[r²SCAN] BST50 (P4mm, No. 99): volume = 12.5 Å³ per atom
[r²SCAN] luzonite Ga3AlAs4 (P-43m), at 4 GPa: volume = 21.7 Å³ per atom
[DFT-LDA] Fe2PtPd (Pmmm, No. 47): volume = 12.9 Å³ per atom
[GGA-PBE] IrCu (P-6m2): volume = 13.6 Å³ per atom
[GGA-PBE] Co2NiGe (Fm-3m, No. 225): volume = 11.4 Å³ per atom
[GGA-PBEsol] TiTaC2 (R-3m, No. 166): volume = 10.5 Å³ per atom
[r2SCAN+D3(BJ)] Al3As2Sb (Imm2, No. 44), under biaxial strain of +2% in the (001) plane: volume = 25.1 Å³ per atom
[MACE-MPA-0 (machine-learned potential)] lanthanum copper oxyselenide (P4/nmm, No. 129), under biaxial strain of +1% in the (110) plane: volume = 18.6 Å³ per atom [measured: unstrained LaCuOSe (P4/nmm): volume = 18.19 Å³/atom (diffraction)]
[DFT-LDA] sodium bismuth sulfide (R-3m, No. 166), under biaxial strain of +0.75% in the (0001) plane: volume = 23.1 Å³ per atom
[GGA-PBE] Hf6V3W4P (P63/mmc): volume = 18.5 Å³ per atom
[GGA-PBE] barium dititanate (C2/m, No. 12), under biaxial strain of +3% in the (001) plane: volume = 13.3 Å³ per atom [measured: unstrained BaTi2O5 (C2/m): volume = 12.68 Å³/atom (diffraction)]
[PBE+SOC] YbO (Fm-3m): volume = 13.9 Å³ per atom [measured: volume = 14.35 Å³/atom (diffraction)]
[PBE+D3(BJ)] Sb10Se3 (R-3m, No. 166): volume = 28.4 Å³ per atom
[PET-MAD-S 1.6 (machine-learned potential)] Cs2SBrF6 (Fm-3m): volume = 21.9 Å³ per atom
[GFN1-xTB (tight binding)] wurtzite boron phosphide (P6_3mc, No. 186): volume = 12.0 Å³ per atom [measured: BP (F-43m): volume = 11.77 Å³/atom (diffraction)]
[PBE+U] CaGdPtSi3 (Fmmm, No. 69): volume = 20.3 Å³ per atom
[GGA-PBEsol] La2MnFeO6 (R-3, No. 148) (remark: not the ground state): volume = 11.6 Å³ per atom
[GGA-PBEsol] molybdenum: volume = 15.3 Å³ per atom [measured: volume = 15.59 Å³/atom (diffraction)]
[GGA-PBEsol] IrCoSi2 (P2_1, No. 4), under uniaxial strain of +1.2% in the [001] direction: volume = 12.0 Å³ per atom
[r²SCAN] L12 NbZn3 (Pm-3m, No. 221): volume = 15.0 Å³ per atom [measured: volume = 15.22 Å³/atom (diffraction)]
[GGA-PBEsol] LaNiZn2 (Cmmm, No. 65), under uniaxial strain of +2.4% in the [010] direction: volume = 18.8 Å³ per atom
[PBE+U] BaEuCuSi3 (Fddd, No. 70): volume = 23.8 Å³ per atom
[GGA-PBE] TaVN2 (P3m1, No. 156), under biaxial strain of -2% in the (0001) plane: volume = 11.7 Å³ per atom
[PET-MAD-S 1.6 (machine-learned potential)] Zr2CN (Pnnm): volume = 12.6 Å³ per atom
[GGA-PBEsol] PdCoGeSi (Pm, No. 6): volume = 13.5 Å³ per atom
[PET-OMat-S (machine-learned potential)] Ba2ZnBi2 (Ibam, No. 72): volume = 39.0 Å³ per atom [measured: volume = 36.96 Å³/atom (200 K, diffraction)]
[revPBE] VFeC (P3m1), +1.6% uniaxial strain along [0001]: volume = 10.5 Å³ per atom
[PET-OMat-S (machine-learned potential)] PbHgSeTe (P3m1): volume = 39.3 Å³ per atom
[DFT-LDA] Pb2ZnCl6 (I4/mmm, No. 139): volume = 22.1 Å³ per atom
[GGA-PBEsol] Pb2AsTaO6 (Amm2, No. 38), under uniaxial strain of +2% in the [001] direction: volume = 14.8 Å³ per atom
[DFT-LDA] Ga4C (P-43m, No. 215): volume = 15.1 Å³ per atom
[PET-OMat-S (machine-learned potential)] Ga4AlAs5 (I-4), -2.4% biaxial strain in the (001) plane: volume = 23.1 Å³ per atom